Calculations on Pt (R-3m) (+2% biaxial strain in the (0001) plane) with WC yield a density of states within about 0.2 eV of the Fermi level of 1.977 states/eV per atom, a mean Fermi velocity of 3.074 10⁵ m/s and a mean in-plane stress, positive in tension of 5.991 GPa. Calculations on WMoIr2Co4 (Amm2) (+1% biaxial strain in the (001) plane) with r²SCAN yield a density of states within about 0.2 eV of the Fermi level of 0.506 states/eV per atom, a spin polarisation near the Fermi level of 11.28 % and a largest spin moment on one atom of 1.213 μB. Calculations on Cu2NbVO6 (R3) (-4.5% uniaxial strain along [0001], other dimensions held) with r²SCAN (remark: doubtful) yield an electron effective mass of 2.07 m_e. Calculations on TaNb2Ni2Al7 (Cm) with PBEsol yield a theoretical band gap of 0.0 eV. Calculations on CrAg3Te4 (Ima2) with r²SCAN yield a density of 6.541 g/cm³, a mean distance to the nearest neighbour of 2.701 Å, a lattice constant a of 8.646 Å, a lattice constant b of 8.706 Å and a lattice constant c of 11.95 Å. Calculations on Nb8Re (I4/mmm) with PBEsol yield a lattice constant a of 9.771 Å, a lattice constant c of 3.222 Å, a density of 10.04 g/cm³ and a mean distance to the nearest neighbour of 2.781 Å. Calculations on Pt2Cu7 (Immm) with r²SCAN yield a bulk modulus of 182 GPa. Calculations on RhZn13 (C2/m) with PBEsol yield a density of 8.034 g/cm³, a mean distance to the nearest neighbour of 2.512 Å, a lattice constant a of 10.71 Å, a lattice constant b of 7.424 Å, a lattice constant c of 5.050 Å and a β of the conventional cell of 101.3 °. When it is measured, a = 10.908, b = 7.537, c = 5.127 Å (single crystal, single-crystal X-ray diffraction, on the paper's own axes). Calculations on CAuClSe (Cmcm) (-1.5% biaxial strain in the (010) plane) with HSE06+D3 yield a theoretical band gap of 2.9 eV. With r²SCAN, we obtain for BaLa5Te8 (I-4) an elastic constant C33 of 92.78 GPa, an elastic constant C44 of 21.26 GPa, a Poisson's ratio (Hill average) of 0.283, a longitudinal speed of sound in a polycrystal of 3.514 km/s, a transverse speed of sound in a polycrystal of 1.934 km/s and an elastic Debye temperature of 198.4 K. With rSCAN, we obtain for Sr2HfPtO6 (C2/m) (at 10 GPa) a theoretical smallest direct gap of 2.338 eV. With DD-r2SCANH, we obtain for Zr4Se2TeS5 (Cm) a theoretical smallest direct gap of 1.029 eV. Calculations on CsTaAs2O8 (C2/m) (-0.5% biaxial strain in the (010) plane) with PET-MAD-S 1.6 (machine-learned potential) yield a volume of 18 Å³/atom. With r²SCAN, we obtain for Hf8FeCoZn2 (I4/mmm) a magnetic moment of 0.1 μB/atom. With HSE06, we obtain for Cs2HfBr5I (I4mm) (-2% biaxial strain in the (110) plane) a strain normal to the (110) plane of 1.744 %. Calculations on potassium hexachloroplatinate (P4/mnc) with PBEsol yield a volume of 26 Å³/atom. As measured, K2PtCl6 (Fm-3m) has a volume of 25.18 Å³/atom (98 K, diffraction). With MACE-MPA-0 (machine-learned potential), we obtain for NbMnPd6 (P4/mmm) an elastic constant C44 of 108.2 GPa, a Poisson's ratio (Hill average) of 0.292, a longitudinal speed of sound in a polycrystal of 5.284 km/s, a transverse speed of sound in a polycrystal of 2.863 km/s and an elastic Debye temperature of 381.2 K. With HSE06, we obtain for molybdenum trioxide-II (P2_1/m) (-1.5% uniaxial strain along [100]) a theoretical smallest direct gap of 3.861 eV. In experiments on MoO3 (orthorhombic alpha-MoO3, Pnma), the smallest direct gap is 3.2 eV (nanostructure, diffuse reflectance spectroscopy). Calculations on LaPt2Zn2 (P4/mmm) with optPBE-vdW yield a formation energy of -0.8 eV/atom. Calculations on Sn3Pb3Se5Te (P3m1) with SCAN+rVV10 yield a formation energy of -0.4 eV/atom. With r²SCAN, we obtain for a 2D form of Nb2S3Te (+1.6% uniaxial strain along a shortest lattice vector) a lattice constant a of 3.493 Å, a lattice constant b of 5.921 Å, a mean distance to the nearest neighbour of 2.527 Å, a height between the outermost atoms of 3.481 Å, a shortest distance from S to its first shell of neighbours of 2.458 Å and a longest distance from S to its first shell of neighbours of 2.490 Å. With PBEsol, we obtain for RbKAuP (P2_1/m) a formation energy of -0.5 eV/atom. With HSE06, we obtain for MgNiGaO4 (Imma) (+1% biaxial strain in the (100) plane) a largest spin moment on one atom of 0.889 μB. Calculations on La6As3PSe2 (C2/m) with PBEsol yield a volume of 28 Å³/atom.